According to SevenNet-0 (machine-learned potential), HfO2 (space group Pbca) (+2.4% biaxial strain in the (001) plane) has a strain energy per atom of 16.12 meV atom⁻¹ and an average in-plane stress (tensile positive) of 9.046 GPa.
According to DFT-PBEsol, BaSrPb2O6 (space group Imm2) (+3% shear strain between [100] and [010]) has a strain energy per atom of 1.366 meV atom⁻¹ and a shear component of the stress tensor of 0.998 GPa.
According to PBEsol+D3(BJ), Al4Se3S (space group P3m1) has an electron effective mass of 0.47 m0.
According to DFT-PBE, Ir2RhNiAl4 (space group P4mm) (+2.25% biaxial strain in the (001) plane, other dimensions held) has a density of electronic states g(E) within roughly 0.2 eV on either side of the Fermi level of 0.417 states/eV per atom, a strain energy per atom of 16.85 meV atom⁻¹ and an average in-plane stress (tensile positive) of 8.681 GPa.
At the DFT (LDA) level, Na2Zn2CS (space group P4mm) (on the lattice of Na2Mn2CS) shows a density of electronic states g(E) within roughly 0.2 eV on either side of the Fermi level of 0.088 states/eV per atom.
According to HSE03, 1T-HfSe2 (space group P-3m1) (-1.5% biaxial strain in the (0001) plane) has a calculated direct band gap of 1.742 eV. Measurements on unstrained HfSe2 (1T, P-3m1) find a smallest direct gap of 2.02 eV (reflectivity).
At the DFT-r2SCAN level, TiP (space group P-6m2) (remark: doubtful: it includes the strain energy of another functional's geometry) shows a formation energy per atom of -1.11 eV per atom. As measured, TiP (hexagonal, P63/mmc) has a formation enthalpy of -1.47 eV/atom (298 K).
According to DFT-PBE, LaLuAl2O6 (space group I-42m) (-0.75% biaxial strain in the (001) plane) has a lattice parameter along the a axis of 5.253 angstrom, a c-axis lattice parameter of 7.606 angstrom, a theoretical density of 7.339 g cm⁻³, an avg. NN distance rNN of 2.001 angstrom, a min. Al–1NN distance of 1.901 angstrom and a longest center-to-vertex distance in the Al coordination polyhedron of 1.908 angstrom.
According to GLLB-SC, Y3In5N8 (space group Cmm2) has an electron effective mass of 0.21 m0.
According to DFT-PBEsol, Cd3Mg3SSe5 (space group P3m1) has a volume of 26.6 Å3/atom.
According to WC, Cu2CdSnO4 (space group P-3m1) has a magnetic moment per atom of 0.00 μB/atom.
At the SevenNet-l3i5 (machine-learned potential) level, Zr2OsCu (space group P4/mmm) (+1.6% uniaxial strain along [110]) shows a volume of 17.9 Å3/atom.
According to PET-OMAD-S (machine-learned potential), SiS2 (space group P6_3/mmc) (remark: doubtful: it includes the strain energy of another functional's geometry) has a structural energy difference relative to the Ibam form of 457.9 meV atom⁻¹.
According to DFT-PBEsol, TaW3C2 (space group P63/mmc) (at 8 GPa) has a lattice parameter along the a axis of 2.978 angstrom, a c-axis lattice parameter of 19.41 angstrom, a theoretical density of 16.85 g cm⁻³, an avg. NN distance rNN of 2.237 angstrom, a min. C–1NN distance of 2.083 angstrom and a longest center-to-vertex distance in the C coordination polyhedron of 2.159 angstrom.
According to rVV10, In3N2As (space group P3m1) has a density of electronic states g(E) within roughly 0.2 eV on either side of the Fermi level of 0.171 states/eV per atom.
According to DFT (LDA), ZrWC2 (space group R-3m) has a density of electronic states g(E) within roughly 0.2 eV on either side of the Fermi level of 0.282 states/eV per atom and a mean magnitude of the group velocity on the Fermi surface of 6.025 10⁵ m/s.
At the vdW-DF-C09 level, TiMo2NbS8 (space group P3m1) shows a density of electronic states g(E) within roughly 0.4 eV on either side of the Fermi level of 0.283 states/eV per atom.
At the DFT-PBE level, Zn4Se2STe (space group Pm) (+1.5% biaxial strain in the (010) plane) shows an orientationally averaged effective hole mass (harmonic average) of 0.238 m0.
At the r2SCAN+rVV10 level, InTe (space group P63/mmc) (-3.6% biaxial strain in the (0001) plane) shows a calculated VBM–CBM gap of 0.68 eV. Experimentally, InTe (P63/mmc) has a band gap of 2.1 eV (film, 1 layer, scanning tunnelling spectroscopy).
At the PBE+U level, Li3CrP2O8 (space group C2/m) shows a magnetic moment per atom of 0.21 μB/atom.
According to PET-MAD-S 1.6 (machine-learned potential), rock-salt PbTe (space group Fm-3m) has a polycrystalline longitudinal sound velocity of 2.877 km s⁻¹, a speed of sound (shear waves, polycrystal) of 1.595 km s⁻¹ and an elastic Debye temperature θD of 161.5 K. Experimentally, it has a longitudinal speed of sound of 2900 m/s (NaCl type), a transverse speed of sound of 1610 m/s (rock-salt, ultrasonic) and a Debye temperature of 130 K (calorimetric).
According to PET-MAD-S 1.6 (machine-learned potential), MoWC2 (space group P3m1) has a volume of 12.7 Å3/atom.
According to DFT (LDA), CaZrPd4Bi2 (space group R-3m) (+1.5% biaxial strain in the (0001) plane) has a calculated VBM–CBM gap of 0.00 eV.
According to DFT-PBE, CaAl2HfO6 (space group Imm2) has an electron effective mass of 1.17 m0.